Calculated properties

LaZn2 in P6/mmm
functional: r2SCAN
volume per atom: 23 Å3/atom
measured: LaZn2 (Imma): volume 23.00 Å³/atom (diffraction)

VZn2Al in P4/mmm
functional: r2SCAN
volume per atom: 14 Å3/atom

Tl2Cd2ZnS4 in Ibam
functional: r²SCAN+rVV10
volume per atom: 25 Å3/atom

Cs2NaPt3RhTe6 in R-3m
functional: r²SCAN+rVV10
volume per atom: 30 Å3/atom

Ti3Be7Si2 in Cm
functional: r2SCAN
volume per atom: 11 Å3/atom

CdIr3O8 in Cmmm
functional: r2SCAN
volume per atom: 11 Å3/atom

Ca3LaSi8 in P-3m1
functional: r2SCAN
volume per atom: 21 Å3/atom

CuAlSi2P4 in I-4
functional: HSE06
volume per atom: 19 Å3/atom

Pd5GaAs in P4/mmm
functional: r2SCAN
volume per atom: 15 Å3/atom

SnSi2O6 in C2/c
functional: r2SCAN
volume per atom: 12 Å3/atom

NiW2S4F2 in P-3m1
functional: r2SCAN
volume per atom: 17 Å3/atom

AcCu2Al3 in P6/mmm
functional: r2SCAN
volume per atom: 19 Å3/atom

BaNi2 in P21/m
functional: r²SCAN+rVV10
volume per atom: 28 Å3/atom

La5Ge3N in P4/ncc
functional: PBEsol
volume per atom: 26 Å3/atom

CuNi6O12 in I-4m2
functional: r2SCAN
volume per atom: 10 Å3/atom

Cs2GaSb2 in Pnma
functional: r²SCAN+rVV10
volume per atom: 42 Å3/atom
measured: volume 42.14 Å³/atom (diffraction)

RhAsSe in Pbca
functional: r²SCAN+rVV10
volume per atom: 18 Å3/atom

Ti4ON3 in Pm-3m
functional: r2SCAN
volume per atom: 10 Å3/atom

CsTi4Ge2Si2Te4 in Cmm2
functional: r2SCAN
volume per atom: 25 Å3/atom

Hf4BiN2 in R-3m
functional: HSE06+D3
volume per atom: 16 Å3/atom

HgGa2Si2Se2 in R-3m
functional: r²SCAN+rVV10
volume per atom: 25 Å3/atom

Y4CON2 in R-3m
functional: PBEsol
volume per atom: 15 Å3/atom

Ta2MoO8 in Cmm2
functional: r²SCAN+rVV10
volume per atom: 12 Å3/atom

InSb3O6 in I-42m
functional: r²SCAN+rVV10
volume per atom: 15 Å3/atom

ordered Sn0.125Ge0.375Si0.5 in I-42m
functional: HSE06
volume per atom: 23 Å3/atom

MgCoAl4 in Pmma
functional: r2SCAN
volume per atom: 16 Å3/atom

Ti4B2N3 in P-3m1
functional: r2SCAN
volume per atom: 9 Å3/atom

Ba3GaTe4I in I4/mcm
functional: SCAN
volume per atom: 37 Å3/atom

Cs2CdTiO4 in Pca21
functional: r²SCAN+U
volume per atom: 20 Å3/atom

Pb4MgS5 in C2/m
functional: r²SCAN+rVV10
volume per atom: 25 Å3/atom

Tl2SeO3 (thallium selenite) in P-3
functional: r²SCAN+rVV10
volume per atom: 20 Å3/atom

Cs3BiTe3 in Cmce, nonmagnetic calculation
functional: r²SCAN+rVV10
volume per atom: 52 Å3/atom